First-principles data

PBE+D3(BJ) gives monoclinic Al$_{3}$GaTeSe$_{3}$ [Cm] a calculated density of 4.118 g/cm³, an average nearest-neighbor distance of 2.486 Å, an a-axis lattice constant of 16.53 Å, a lattice constant b of 3.830 Å, a lattice constant c of 6.612 Å and an interaxial angle β in the conventional cell of 97.12 deg. PBEsol predicts that Ga2AlInO6 [R3] has a calculated density of 6.218 g/cm³, an average nearest-neighbor distance of 1.934 Å, an a-axis lattice constant of 5.089 Å, a lattice constant c of 13.48 Å, an average distance d$_{avg}$ from Al to the 6 nearest atoms of 1.943 Å and an average distance d$_{avg}$ from In to the 6 nearest atoms of 2.176 Å. PBE+D3(BJ) gives monoclinic HfTiBr$_{6}$Cl$_{2}$ [P2] a calculated density of 4.333 g/cm³, an average nearest-neighbor distance of 2.452 Å, an a-axis lattice constant of 6.239 Å, a lattice constant b of 7.707 Å, a lattice constant c of 6.410 Å and an interaxial angle β in the conventional cell of 105.0 deg. PBEsol gives Na3LiH4 [Pm-3m] a calculated density of 1.339 g/cm³, an average nearest-neighbor distance of 2.314 Å, an a-axis lattice constant of 4.628 Å, an average distance d$_{avg}$ from Na to the 6 nearest atoms of 2.314 Å and an average distance d$_{avg}$ from Li to the 6 nearest atoms of 2.314 Å. r2SCAN gives PdSbTe [P213] a calculated density of 8.185 g/cm³, an average nearest-neighbor distance of 2.730 Å, an a-axis lattice constant of 6.609 Å and an average distance d$_{avg}$ from Te to the 4 nearest atoms of 2.795 Å. Experimentally, it has a = 6.533 Å. PBE predicts that Tl3NSe2S [Cm] has a calculated density of 7.064 g/cm³, an average nearest-neighbor distance of 2.356 Å, an a-axis lattice constant of 7.680 Å, a lattice constant b of 9.689 Å, a lattice constant c of 6.013 Å and an interaxial angle β in the conventional cell of 120.8 deg. PBE gives orthorhombic Cs$_{2}$Se$_{3}$ [Cmc2$_{1}$] a calculated density of 4.093 g/cm³, an average nearest-neighbor distance of 2.890 Å, an a-axis lattice constant of 8.123 Å, a lattice constant b of 11.79 Å, a lattice constant c of 8.519 Å and a ⟨d$_{NN}$⟩ for Se of 2.405 Å. Experimentally, it has a = 8.015, b = 11.406, c = 8.282 Å (diffraction, on the paper's own axes). PBEsol gives monoclinic CdHg$_{4}$STe$_{4}$ [Cm] a calculated density of 7.440 g/cm³, an average nearest-neighbor distance of 2.708 Å, an a-axis lattice constant of 23.51 Å, a lattice constant b of 4.528 Å, a lattice constant c of 6.346 Å and an interaxial angle β in the conventional cell of 105.6 deg. r2SCAN predicts that rhombohedral ScInGa$_{2}$O$_{6}$ [R3] has a calculated density of 6.031 g/cm³, an average nearest-neighbor distance of 1.973 Å, an a-axis lattice constant of 5.225 Å, a lattice constant c of 13.81 Å, an average distance d$_{avg}$ from In to the 6 nearest atoms of 2.183 Å and an average distance d$_{avg}$ from Ga to the 6 nearest atoms of 2.023 Å. PBEsol gives spinel Cu$_{2}$GeO$_{4}$ [I4$_{1}$/amd] a calculated density of 5.702 g/cm³ and an a-axis lattice constant of 5.583 Å. In experiments on Cu2GeO4 (I41/amd), a = 5.594, c = 9.362 Å (50 K, neutron powder diffraction). r2SCAN gives monoclinic Hf$_{4}$Zr$_{2}$TiIrSi$_{8}$ [Pm] a calculated density of 8.603 g/cm³, an average nearest-neighbor distance of 2.546 Å, an a-axis lattice constant of 6.707 Å, a lattice constant b of 3.792 Å, a lattice constant c of 10.33 Å and an interaxial angle β in the conventional cell of 91.42 deg. PBEsol gives Ca3AgAu2PSb2 [Pm] a calculated density of 7.523 g/cm³, an average nearest-neighbor distance of 2.777 Å, an a-axis lattice constant of 7.258 Å, a lattice constant b of 4.319 Å, a lattice constant c of 7.273 Å and an interaxial angle β in the conventional cell of 119.8 deg. PBE+D3(BJ) predicts that monoclinic WMo$_{3}$Se$_{3}$S$_{3}$Te$_{2}$ [Pm] has a calculated density of 7.351 g/cm³, an average nearest-neighbor distance of 2.484 Å, an a-axis lattice constant of 5.650 Å, a lattice constant b of 3.283 Å, a lattice constant c of 12.91 Å and an interaxial angle β in the conventional cell of 90.55 deg. PBEsol predicts that monoclinic PdIrCo$_{3}$ [P2/m] has a calculated density of 12.89 g/cm³, an average nearest-neighbor distance of 2.510 Å, an a-axis lattice constant of 4.545 Å, a lattice constant b of 2.601 Å, a lattice constant c of 10.48 Å and an interaxial angle β in the conventional cell of 98.42 deg. PBE predicts that tetragonal SrCaTiSnO$_{6}$ [I-4] has a calculated density of 5.143 g/cm³, an average nearest-neighbor distance of 2.095 Å, an a-axis lattice constant of 5.585 Å, a lattice constant c of 8.079 Å, an average distance d$_{avg}$ from Ti to the 6 nearest atoms of 1.974 Å and an average distance d$_{avg}$ from Sn to the 6 nearest atoms of 2.074 Å. PBEsol predicts that trigonal Y$_{6}$Cd$_{2}$AlGaS$_{14}$ [P3] has a calculated density of 4.412 g/cm³, an average nearest-neighbor distance of 2.491 Å, an a-axis lattice constant of 9.579 Å, a lattice constant c of 6.175 Å, an average distance d$_{avg}$ from Al to the 4 nearest atoms of 2.254 Å and an average distance d$_{avg}$ from Ga to the 4 nearest atoms of 2.272 Å. PBE gives rhombohedral SiGe$_{5}$N$_{8}$ [R-3m] a calculated density of 6.011 g/cm³, an average nearest-neighbor distance of 1.925 Å, an a-axis lattice constant of 5.818 Å, a lattice constant c of 14.23 Å, an average distance d$_{avg}$ from Ge to the 4 nearest atoms of 1.962 Å and an average distance d$_{avg}$ from Si to the 4 nearest atoms of 1.933 Å. PBEsol predicts that monoclinic MgZnCd$_{4}$O$_{6}$ [C2] has a calculated density of 6.000 g/cm³, an average nearest-neighbor distance of 2.046 Å, an a-axis lattice constant of 10.96 Å, a lattice constant b of 4.938 Å, a lattice constant c of 6.842 Å and an interaxial angle β in the conventional cell of 108.2 deg. PBE gives orthorhombic VB$_{2}$ [Cmmm] a calculated density of 5.094 g/cm³, an average nearest-neighbor distance of 1.922 Å and an average distance d$_{avg}$ from V to the 12 nearest atoms of 2.303 Å. When VB2 (hexagonal, P6/mmm) is measured, the density is 5.1 g/cm³ (X-ray). PBEsol predicts that Ti8C3N [C222] has a calculated density of 4.663 g/cm³, an average nearest-neighbor distance of 2.070 Å, an a-axis lattice constant of 5.916 Å, a lattice constant b of 8.802 Å, a lattice constant c of 5.922 Å and an average distance d$_{avg}$ from N to the 6 nearest atoms of 2.076 Å. PBEsol predicts that NbHfV2O8 [C222] has a calculated density of 5.732 g/cm³, an average nearest-neighbor distance of 1.953 Å, an a-axis lattice constant of 5.441 Å, a lattice constant b of 9.814 Å, a lattice constant c of 5.439 Å and an average distance d$_{avg}$ from Hf to the 6 nearest atoms of 2.049 Å. PBEsol predicts that Cd2HgSe3 [P3m1] has a calculated density of 6.459 g/cm³, an average nearest-neighbor distance of 2.640 Å, an a-axis lattice constant of 4.315 Å, a lattice constant c of 21.12 Å and an average distance d$_{avg}$ from Se to the 4 nearest atoms of 2.642 Å. PBEsol gives rhombohedral Zn$_{6}$S$_{4}$TeSe [R3] a calculated density of 4.789 g/cm³, an average nearest-neighbor distance of 2.353 Å, an a-axis lattice constant of 6.745 Å, a lattice constant c of 19.20 Å, an average distance d$_{avg}$ from Se to the 4 nearest atoms of 2.424 Å and an average distance d$_{avg}$ from Te to the 4 nearest atoms of 2.559 Å. PBE gives triclinic Cs$_{4}$Ga$_{3}$BSe$_{12}$ [P1] a calculated density of 4.113 g/cm³, an average nearest-neighbor distance of 2.596 Å, an a-axis lattice constant of 6.793 Å, a lattice constant b of 7.921 Å, a lattice constant c of 13.27 Å and an average distance d$_{avg}$ from B to the 4 nearest atoms of 2.077 Å. PBEsol gives monoclinic MgCd$_{5}$O$_{6}$ [C2] a calculated density of 6.106 g/cm³, an average nearest-neighbor distance of 2.103 Å, an a-axis lattice constant of 11.12 Å, a lattice constant b of 4.990 Å, a lattice constant c of 7.043 Å and an interaxial angle β in the conventional cell of 108.2 deg. PBEsol gives monoclinic SnGeSi$_{4}$O$_{12}$ [C2] a calculated density of 3.366 g/cm³, an average nearest-neighbor distance of 1.652 Å, an a-axis lattice constant of 8.879 Å, a lattice constant b of 4.904 Å, a lattice constant c of 11.23 Å and an interaxial angle β in the conventional cell of 90.58 deg. PBEsol gives monoclinic Al$_{2}$In$_{6}$Sb$_{7}$As [Cm] a calculated density of 5.364 g/cm³, an average nearest-neighbor distance of 2.683 Å, an a-axis lattice constant of 12.72 Å, a lattice constant b of 9.019 Å, a lattice constant c of 11.02 Å and an interaxial angle β in the conventional cell of 125.1 deg. PBEsol predicts that Sb3Al3P2As4 [Cm] has a calculated density of 4.726 g/cm³, an average nearest-neighbor distance of 2.483 Å, an a-axis lattice constant of 15.30 Å, a lattice constant b of 4.004 Å, a lattice constant c of 9.730 Å and an interaxial angle β in the conventional cell of 107.7 deg. PBE+D3(BJ) predicts that monoclinic NbW$_{3}$SeS$_{3}$Te$_{4}$ [Pm] has a calculated density of 8.589 g/cm³, an average nearest-neighbor distance of 2.537 Å, an a-axis lattice constant of 5.844 Å, a lattice constant b of 3.334 Å, a lattice constant c of 13.20 Å and an interaxial angle β in the conventional cell of 91.52 deg. PBEsol predicts that orthorhombic Fe$_{7}$WNi$_{2}$ [Amm2] has a calculated density of 10.19 g/cm³, an average nearest-neighbor distance of 2.434 Å, an a-axis lattice constant of 3.029 Å, a lattice constant b of 3.847 Å, a lattice constant c of 19.36 Å and an average distance d$_{avg}$ from Fe to the 8 nearest atoms of 2.452 Å. PBE predicts that rhombohedral Al$_{2}$Ga$_{3}$As$_{3}$Sb$_{2}$ [R3m] has a calculated density of 4.639 g/cm³, an average nearest-neighbor distance of 2.526 Å, an a-axis lattice constant of 4.200 Å, a lattice constant c of 51.42 Å, an average distance d$_{avg}$ from Ga to the 4 nearest atoms of 2.584 Å and an average distance d$_{avg}$ from Al to the 4 nearest atoms of 2.557 Å. r2SCAN gives triclinic Rb$_{4}$B$_{4}$Se$_{9}$S$_{3}$ [P1] a calculated density of 3.698 g/cm³, an average nearest-neighbor distance of 2.298 Å, an a-axis lattice constant of 6.099 Å, a lattice constant b of 7.281 Å, a lattice constant c of 12.43 Å and a ⟨d$_{NN}$⟩ for Se of 2.073 Å.